We ran r2SCAN meta-GGA on CsBr2F [No. 123] (+2% biaxial strain in the (001) plane) and found that its volume is 34.6 Å³/atom. When MoNbTa [No. 107] is calculated with r2SCAN meta-GGA, the volume is 17.1 Å³/atom. When HfAlB4 [Pmmm] is calculated with DFT-LDA, the volume is 8.9 Å³/atom. We ran r2SCAN meta-GGA on hexagonal ReB2 (-1% uniaxial strain along [0001]) and found that its volume is 9.0 Å³/atom. In the lab, unstrained ReB2 (P63/mmc) shows a volume of 9.08 Å³/atom (diffraction). When antifluorite Rb2S (+1.2% biaxial strain in the (110) plane) is calculated with DFT (PBEsol), the volume is 38.0 Å³/atom. In the lab, unstrained Rb2S (Fm-3m) shows a volume of 37.31 Å³/atom (diffraction). We ran DFT (PBEsol) on Al3NiCu [No. 156] and found that its volume is 13.9 Å³/atom. We ran DFT (PBE) on D022 Al3Ti [No. 139] (at 3 GPa) and found that its volume is 15.5 Å³/atom. We ran r2SCAN meta-GGA on ordered AlAs0.5Sb0.5 [No. 115] (+1.5% biaxial strain in the (001) plane) and found that its volume is 26.5 Å³/atom. When ordered CaTe0.75S0.25 [No. 221] is calculated with DFT (PBEsol), the volume is 29.2 Å³/atom. We ran DFT (PBEsol) on Al2PtRh [No. 123] and found that its volume is 13.7 Å³/atom. When wurtzite CdS [P63mc] is calculated with Stillinger-Weber (force field), the volume is 24.8 Å³/atom. Measurements on it find a volume of 25.12 Å³/atom (diffraction). When tetragonal PbTiO3 [P4mm] is calculated with DFT (PBEsol), the volume is 12.7 Å³/atom. Experiment gives it a volume of 12.68 Å³/atom (298 K, diffraction).